When AlHfIr₂ in Fm3̄m (in the unit cell of MgHfIr₂) is calculated with HSE06, the N(E) within ~0.2 eV of EF is 0.744 states/eV per atom and the mean Fermi velocity ⟨vF⟩ is 3.677 10⁵ m/s.

We ran r2SCAN on MgBe₃Se₃Te in Pmm2 and found that its formation energy is -0.89 eV/atom.

When Ta₂ZrWC₃ in R3m (in the unit cell of Ta₂NbWC₃) is calculated with PBEsol, the phonon-induced electrical resistivity parallel to the basal plane at 300 K is 57.83 μΩ cm, the c-axis resistivity due to electron-phonon scattering at 300 K is 57.62 μΩ cm, the electron-phonon coupling constant λ is 0.589 and the electron mean free path at 300 K is 3.275 nm.

When Ba₂MgAu in P4/mmm is calculated with PBEsol, the formation energy is -0.35 eV/atom.

We ran PBEsol+SOC on Ni₄Cu₃ in R3 and found that its N(E) within ~0.2 eV of EF is 1.129 states/eV per atom, its maximum site-projected spin moment is 0.342 Bohr magnetons and its largest single-atom μ_orb (magnitude) is 0.029 Bohr magnetons.

We ran PBE0 on LaCuO₂ in P6₃/mmc (+1% biaxial strain in (0001), no Poisson relaxation) and found that its computed min. direct gap is 4.701 eV.

When SiSbSe₃ in R3̄ is calculated with rVV10 (remark: doubtful: the gap is so narrow that the bands may be inverted), the harmonic mean of the directional hole effective masses is 0.212 mₑ.

When Mg₄GeS₅ in I4 is calculated with r2SCAN, the wavenumber of the lowest-lying optical phonon at the Brillouin zone centre (negative if imaginary) is 96.41 cm^-1, the orientationally averaged electronic relative permittivity εr,∞ is 7.232 and the long-wavelength refractive index n∞ averaged over polarisation directions is 2.689.

When CdYZn₄ in P6/mmm is calculated with r2SCAN, the crystal density is 7.028 g/cm^3, the average nearest-neighbor distance is 2.672 Å, the a-axis lattice constant is 4.328 Å, the unit cell dimension c is 6.742 Å and the average distance from the Cd site to its 14 nearest neighbors is 2.984 Å.

We ran HISS+SOC on Mo₃Rh₅ in Amm2 and found that its N(E) within ~0.4 eV of EF is 0.469 states/eV per atom.

We ran r2SCAN on Mg₂VO₄ in C2/m and found that its formation energy is -2.73 eV/atom.

When Mg₂LaCdP₃ in P6₃/mmc is calculated with r2SCAN, the wavenumber of the lowest-lying optical phonon at the Brillouin zone centre (negative if imaginary) is 14.20 cm^-1.

When CdHgS₂ in Pmc2₁ is calculated with r2SCAN+rVV10, the formation energy is -0.54 eV/atom.

When SrCaAuP in F4̄3m is calculated with N12, the wavenumber of the lowest-lying optical phonon at the Brillouin zone centre (negative if imaginary) is 89.31 cm^-1 and the extraordinary minus ordinary refractive index is 0.000.

Measurements on GeO2 (P42/mnm) find a band gap of 4.68 eV (rutile). We ran QSGW on rutile GeO₂ and found that its computed energy gap is 5.28 eV.

We ran r2SCAN on BaSr₄N₂Te₂ in C2/m and found that its average distance from the Te site to its 7 nearest neighbors is 3.490 Å.

When TiSi₄C₅ in I4̄ (+3.6% (001) biaxial strain) is calculated with r2SCAN, the mean atomic volume is 11.3 Å^3/atom.

We ran PBEsol on Li₂AcBS₄ in I4̄2m and found that its formation energy is -1.39 eV/atom.

We ran HSE06 on YScCu2 in P4/mmm (remark: without LO-TO splitting) and found that its highest optical phonon frequency at Γ is 208 cm^-1.

When Pb₅CdS₅Se in P3m1 ([0001] axis strained uniaxially by +1%) is calculated with HSE06, the computed min. direct gap is 1.013 eV, the elastic strain energy is 0.463 meV atom⁻¹ and the σ_uniaxial (tensile > 0) is 0.576 GPa.

When In0.25Ga0.75N (alloy, wurtzite, P63mc) is measured, the band gap is 2.71 eV (film, spectroscopic ellipsometry). We ran HSE06 on InGa₃N₄ in P4̄m2 (+2.25% strain along the [100] axis, no transverse cell relaxation) and found that its computed min. direct gap is 1.848 eV.

We ran HSE06 on KRbNaInF6 in F-43m and found that its mean atomic volume is 16.4 Å^3/atom.

When NbAs₂ in C2/m (+1% (001) biaxial strain) is calculated with r2SCAN, the wavenumber of the lowest-lying optical phonon at the Brillouin zone centre (negative if imaginary) is 133.1 cm^-1.

When Lu2TaNbSe8 in P2 is calculated with PET-MAD-S 1.6 (machine-learned potential), the largest normal-mode wavenumber at the simulation cell's Brillouin-zone center is 285.6 cm^-1.